AgZn2InTe4 (I-42m) by MPB, on r2SCAN with the gap of HSE06 → short-wavelength limit of anomalous group-velocity dispersion in a waveguide 1035 nm
LaMnPN (P4/nmm) by r2SCAN meta-GGA → compression modulus 160 GPa
4Hb-S₂Ta (P6₃/mmc) by r2SCAN+rVV10 → volume per atom 19.3 Å^3/atom [experimental value: S2Ta (Fmm2): volume = 35.06 Å³/atom (diffraction)]
Y3Pd4 (R-3) by linear response in r2SCAN → e-ph coupling parameter λ from the r²SCAN meta-GGA 0.23
Al₄CO₄ (Cmc2₁) by r2SCAN+rVV10 → theoretical density 2.76 g/cc, energy above the convex hull of competing phases 26 meV per atom, E_coh per atom 6.31 eV per atom
Hf₂N₄Y₃ (P-3m1) by rev-vdW-DF2 → ΔEf -1.70 eV per atom
F₅GaMg (C2/c) by an optimally tuned hybrid with spin-orbit coupling → theoretical band-gap energy 11.63 eV
Cr₁₁Mo₅ (Pm) by DFT-LDA → net magnetic moment μ 0.00 μB per atom
Hf5N2 (C2/c) by G0W0 from r2SCAN → hot-electron lifetime at 2 eV (G0W0) 4.7 fs, electron inelastic mean free path λ at 2 eV in the G0W0 approximation 1.1 nm, electron inelastic mean free path λ at 5 eV in the G0W0 approximation 0.4 nm, quasihole lifetime at 2 eV from one-shot GW 2.8 fs, inelastic scattering length of holes at 2 eV in the G0W0 approximation 0.62 nm
Be₂CuGaSe₄(110) surface (I-4) by r2SCAN+rVV10 → surface energy σ 1.04 J m⁻²
GaPaRu₂ (P4/mmm) by r2SCAN meta-GGA → ΔEf -0.64 eV per atom
MoN₅Sr₅ (C2/m) by HSE06 hybrid DFT → theoretical band-gap energy 0.60 eV
In5Bi2Te (Cm) by r2SCAN+rVV10 → theoretical density 8.02 g/cc, energy above the convex hull of competing phases 45 meV per atom, E_coh per atom 2.69 eV per atom, DOS at EF 0.43 per eV per atom
Cd2SnSiAs4 (I-4) by HSE06 hybrid DFT → smallest HSE06 direct gap between the first and second conduction bands near the band edge (up to 5 eV) 0.97 eV
Al₈Co₅ (I-43m) by r2SCAN meta-GGA → net magnetic moment μ 0.00 μB per atom
CuFeO₆Pr₂ (P2₁/c) by r2SCAN+U → shear modulus 79 GPa, E 206 GPa